Computed values

| Crystal | Symmetry | Case | Method | Atomic volume [Å3/atom] | observed |
|---|---|---|---|---|---|
| LiTaTeO6 | P-31c | - | r²SCAN | 12 | - |
| potassium thorium oxide K2Th2O5 | C2/m | - | r²SCAN | 20 | - |
| potassium palladium vanadium oxide KPdVO4 | C2/m | - | r2SCAN+rVV10 | 16 | - |
| thorium nickel germanide ThNiGe | P6_3/mmc | - | r²SCAN | 20 | - |
| zirconium lead carbide Zr12Pb5C8 | P6_3/mmc | - | PBEsol | 17 | - |
| AgSbO3 | Cmcm | - | SCAN | 13 | AgSbO3 (Fd-3m): volume = 13.44 Å³/atom (298 K, diffraction) |
| MgHgGeTe4 | I-4 | - | r2SCAN+rVV10 | 33 | - |
| Ba3Th3Ni2Zn4Si6 | C2/m | - | r²SCAN | 23 | - |
| Cs3LiCuCl5 | Pnma | - | r2SCAN+rVV10 | 31 | - |
| strontium magnesium cadmium phosphide SrMgCdP2 | C2/m | - | PBEsol | 23 | - |
| K-Li-Sn compound KLiSn2 | P-1 | - | r2SCAN+rVV10 | 31 | - |
| RbAgPtS3 | P21/m | - | r²SCAN | 23 | - |
| CuMgTeSe3O10 | P1 | - | r2SCAN+U+rVV10 | 14 | - |
| MoO2 | I4/m | - | r2SCAN+U | 15 | MoO2 (P21/c): volume = 10.96 Å³/atom (diffraction) |
| Cd2SiS4 | Pnma | - | r²SCAN | 22 | - |
| C2SF6 | Cm | no spin | r2SCAN+rVV10 | 13 | - |
| ScHf2N3 | P-3m1 | - | r²SCAN | 12 | - |
| SiP | P63/mmc | - | HSE06 | 23 | SiP (Cmc21): volume = 20.64 Å³/atom (293 K, diffraction) |
| Ge2VO6 | P42/mnm | - | r2SCAN+U | 9 | - |
| V3NiO | Cmcm | - | r²SCAN | 11 | - |
| CaAl4SnSi4O16 | P-3 | - | r2SCAN+rVV10 | 13 | - |
| cerium samarium nitride CeSmN2 | R-3m | - | PBEsol | 16 | - |
| Sr-La-Tl compound SrLaTl2 | P4/mmm | - | r²SCAN | 32 | - |
| HfPt5Al | P4/mmm | - | r²SCAN | 16 | - |
| Y-Ti-Al compound YTiAl | I4/mmm | - | r²SCAN | 23 | - |
| Bi2Sb3As3O12 | P-1 | - | r²SCAN | 17 | - |
| PdSeS | P2_12_12_1 | - | r2SCAN+rVV10 | 21 | - |
| barium niobium oxide Ba4Nb12O19 | I4/mmm | - | r²SCAN | 14 | - |
| rubidium scandium hafnium nitride RbScHf3N5 | R3m | - | r²SCAN | 13 | - |
| calcium magnesium vanadium oxide Ca5Mg4V6O24 | Fddd | - | HSE06 | 12 | - |
| Ge16PF31 | P1 | - | r2SCAN+D4 | 16 | - |
| calcium aluminum oxide CaAl4O7 | Cmcm | - | r²SCAN | 9 | CaAl4O7 (C2/c): volume = 12.43 Å³/atom (diffraction) |